DFT results

| Formula | Space group | Case | Method | Remark | Calculated band gap [eV] | observed |
|---|---|---|---|---|---|---|
| NaAlMoO4F2 | P21/c | - | HSE | - | 5.59 | - |
| PbAs | Fm-3m | - | r²SCAN | - | 0.00 | - |
| α-LiFeO2-type LiInO2 | - | - | HSE | - | 3.45 | optical gap 4.0 eV (from a Tauc plot, at an unstated temperature, by diffuse reflectance, on a powder) |
| TlGaS2 | I-4m2 | - | HSE | - | 1.96 | TlGaS2 (monoclinic layered, C2/c): band gap 2.46 eV (300 K) |
| SnI | R-3m | - | r2SCAN+rVV10 | - | 0.00 | - |
| NaBaPtH5 | Imm2 | - | r²SCAN | - | 1.47 | - |
| TbFe2B2 | I4/mmm | spin polarization neglected | r²SCAN | 4f levels left out | 0.00 | - |
| Au3NbSe4 | P-43m | - | DD-r2SCANH with spin-orbit coupling | - | 1.38 | - |
| CuMgGaTe3 | C2221 | - | HSE | - | 1.67 | - |
| Rb4LiGaO4 | I222 | - | r²SCAN | - | 3.41 | - |
| GaAlV2O8 | Cm | - | HSE | - | 3.76 | - |
| 1T'-TaTe2 | - | - | r2SCAN+rVV10 | - | 0.00 | band gap 0 eV (metallic, no gap) |
| Na4BiInO6 | C2 | - | HSE | - | 3.11 | - |
| demicheleite-(Br) (BiSBr) | Pnma | start: PBE | GW (G₀W₀@PBE) | - | 2.65 | band gap 1.88 eV (SbSI type) |
| ZrNbGaC | P-3m1 | - | GGA-PBE | - | 0.00 | - |
| K2BeSi4O10 | P21/c | - | HSE | - | 6.57 | - |
| La2NI2Br | Ibam | - | HSE | - | 3.66 | - |
| LiRaCl3 | P4/mbm | - | r²SCAN | - | 5.26 | - |
| ZnAsP | Pna21 | - | HSE | - | 1.68 | - |
| NbNiIn | F-43m | - | r2SCAN+rVV10 | - | 0.25 | - |
| LiPO3 | Cc | - | HSE | - | 7.69 | - |
| MgB2N2 | R-3m | - | HSE | - | 3.03 | - |
| Mg3SbI3 | Pm-3m | - | r2SCAN+rVV10 | - | 0.56 | - |
| TlTe2 | P-3m1 | - | GGA-PBEsol | - | 0.00 | - |